DFT results

PbGe3O8 (Cmmm), on the lattice of PbSi3O8 / DFT (PBE) / harmonic mean of the directional hole effective masses 1.409 m₀
wurtzite GaP (P63mc), +0.8% biaxial strain in the (10-10) plane / SevenNet-0 (machine-learned potential) / atomic volume 21.1 Å3/atom [expt.: unstrained GaP (F-43m): volume 20.24 Å³/atom (diffraction)]